- MgZrRh (No. 129): r²SCAN atomic volume 18 A^3/atom
- K2Nb3Br9 (No. 12): HSE atomic volume 32 A^3/atom
- B-Nb2O5: r2SCANh atomic volume 12 A^3/atom; vs expt.: volume 11.91 Å³/atom (diffraction)
- Th2N2Se (P-3m1): r²SCAN atomic volume 20 A^3/atom